Computed values

Hg3SeTe2 (space group I-4m2), -0.75% uniaxial strain along [100]
functional: BEEF-vdW
frequency of the lowest Γ-point optical mode (negative values denote imaginary frequencies): 10.21 cm⁻¹

monoclinic GaBiS3 (space group P21/m)
functional: r2SCAN-L
remark: doubtful: it includes the strain energy of another functional's geometry
formation enthalpy: -0.6 eV/atom

GdRbS2 (space group R-3m)
functional: LDA
maximum local spin moment: 6.910 μ_B

Li2GaVO4 (space group I-4)
functional: MACE-MPA-0 (machine-learned potential)
remark: without LO-TO splitting
maximum zone-center phonon frequency (no LO-TO splitting): 680 cm⁻¹

InAuSn (space group F-43m)
functional: PBEsol
cell volume per atom: 24 A^3/atom

triclinic calcium pyrovanadate (space group P-1), +2% biaxial strain in the (001) plane
functional: PBEsol
ε_s: 18

cubic Sc4CaSrO8 (space group F-43m), +2.25% biaxial strain in the (110) plane, other dimensions held
functional: r2SCAN
computed minimum vertical band gap: 4.371 eV

tetragonal SnMg4Sb (space group P4/mmm)
functional: vdW-DF2
cell volume per atom: 29 A^3/atom

monoclinic Zn2Rb2OSe2 (space group C2/m), +1% uniaxial strain along [100]
functional: r2SCAN
ε_s: 9

monoclinic hafnium(IV) nitride (space group C2/m), -1.5% biaxial strain in the (001) plane
functional: HSE06
computed minimum vertical band gap: 1.869 eV
experiment: unstrained Hf3N4 (cubic Th3P4 type, I-43d): band gap 1.8 eV (nearly direct; spectroscopy combined with theory, soft X-ray spectroscopy)

trigonal Al3GaIn2As6 (space group P31m)
functional: PBEsol
cell volume per atom: 24 A^3/atom

monoclinic Ni2Co2Cu (space group C2/m)
functional: PBEsol+DMFT
computed band gap E_g: 0.0 eV

tetragonal Nb5ZrC6 (space group P4/mmm)
functional: PBEsol
mass density: 7.709 g/cc
average nearest-neighbor distance: 2.221 Å
unit cell dimension a: 3.173 Å
lattice parameter c: 13.43 Å
⟨d_NN⟩ (Nb site, 6-fold coordination): 2.239 Å

tetragonal Sn3Ge5 (space group P-4m2), -1.5% biaxial strain in the (110) plane
functional: PBEsol
frequency of the lowest Γ-point optical mode (negative values denote imaginary frequencies): 44.07 cm⁻¹

triclinic TaN2F4 (space group P-1), +1.5% uniaxial strain along [001]
functional: rVV10
maximum first-shell N–neighbour separation r_max: 1.104 Å
strain averaged over the two transverse directions: -0.173 %

MnReGa2Si2 (space group Imma)
functional: vdW-DF-C09
remark: doubtful: it includes the strain energy of another functional's geometry
formation enthalpy: -0.3 eV/atom

orthorhombic Zr2HfLu (space group Cmmm)
functional: HSE12s
near-Fermi-level density of states (DOS, window half-width ≈ 0.2 eV): 1.195 states/eV per atom
Fermi velocity averaged over the Fermi surface: 3.832 10⁵ m/s

Mg3Sc4Zr (space group P4/mmm)
functional: MS-B86bl
near-Fermi-level density of states (DOS, window half-width ≈ 0.2 eV): 1.038 states/eV per atom

Ca3Sc2O7 (space group I4/mmm)
functional: r2SCAN+rVV10
formation enthalpy: -3.0 eV/atom

tetragonal MnBaGe (space group P4/nmm), -3% biaxial strain in the (100) plane
functional: LDA
near-Fermi-level density of states (DOS, window half-width ≈ 0.2 eV): 1.250 states/eV per atom
spin polarization near E_F: -37.10 %
maximum local spin moment: 3.033 μ_B
experiment: unstrained MnBaGe (P4/nmm): ordered moment 3.7 μB (powder, for Mn, neutron diffraction)

rhombohedral PbRh5 (space group R32)
functional: PBEsol+SOC
near-Fermi-level density of states (DOS, window half-width ≈ 0.2 eV): 1.677 states/eV per atom

half-Heusler RuZrTe, +2.4% uniaxial strain along [111]
functional: PET-OMat-S (machine-learned potential)
cell volume per atom: 21 A^3/atom

rhombohedral sodium lutetium sulfide (space group R-3m), +1.5% biaxial strain in the (0001) plane
functional: AM05
computed band gap E_g: 2.3 eV

rhombohedral BiFrBr6 (space group R-3), +1.5% biaxial strain in the (11-20) plane
functional: PBE0-1/3+SOC
computed band gap E_g: 2.5 eV